DFT results

Task: estimate the PBE+U result for SrAgNiF6 (P-31c, no. 163).
Answer: cell volume per atom 16 Å3/atom

As measured, In2S3 (R-3c) has a volume of 21.83 Å³/atom (diffraction).
Task: estimate the rev-vdW-DF2 result for corundum-type In2S3.
Answer: cell volume per atom 23 Å3/atom

Q: What does PET-OMat-S (machine-learned potential) give for ordered Ta0.5Nb0.5C (P4/mmm, no. 123) ((110) in-plane biaxial strain of +2%)?
A: The cell volume per atom is 12 Å3/atom.

Task: estimate the rev-vdW-DF2 result for Sn2GeSe3 (P-3m1) (-1.5% biaxial strain in the (0001) plane).
Answer: cell volume per atom 26 Å3/atom

In experiments on In (I4/mmm), the volume is 26.14 Å³/atom (diffraction).
Q: What does DFT-r2SCAN give for hcp In (P63/mmc, no. 194)?
A: The cell volume per atom is 27 Å3/atom.

Q: What does PET-OMat-S (machine-learned potential) give for Sc6HgAlC2 (P4/mmm, no. 123) ((001) in-plane biaxial strain of -1.5%)?
A: The cell volume per atom is 18 Å3/atom.

Q: What does DFT (LDA) give for ordered W0.5Mo0.5STe (P-6m2, no. 187)?
A: The cell volume per atom is 20 Å3/atom.

Task: estimate the DFT-PBE result for ordered Hf0.25Zr0.75Si0.5Ge0.5 (Pm, no. 6).
Answer: cell volume per atom 18 Å3/atom

Q: What does DFT-PBEsol give for MgZnGeO4 (Imma, no. 74) (uniaxially strained by +1% along [100])?
A: The cell volume per atom is 11 Å3/atom.

Q: What does DFT (LDA) give for B6N3AsP2 (P31m, no. 157)?
A: The cell volume per atom is 9 Å3/atom.

Q: What does EAM (force field) give for WMo3 (P2/m) (+2.4% uniaxial strain along [001])?
A: The cell volume per atom is 16 Å3/atom.

Q: What does PET-MAD-S 1.6+D3(BJ) (machine-learned potential) give for ordered In0.5Ga0.5P0.5As0.5 (Pmm2, no. 25) ((100) in-plane biaxial strain of -0.5%)?
A: The cell volume per atom is 24 Å3/atom.

Q: What does MACE-MPA-0 (machine-learned potential) give for CoNiSi4 (R-3m) (+0.75% uniaxial strain along [11-20])?
A: The cell volume per atom is 13 Å3/atom.

Task: estimate the vdW-DF-cx result for InGaBiI (P63mc, no. 186).
Answer: cell volume per atom 37 Å3/atom

Q: What does DFT-PBEsol give for Zr3MoN4 (Cmmm) (at 12 GPa)?
A: The cell volume per atom is 11 Å3/atom.

Q: What does DFT-PBE give for ordered Li2Sn0.5Si0.5Sb2 (Amm2, no. 38)?
A: The cell volume per atom is 25 Å3/atom.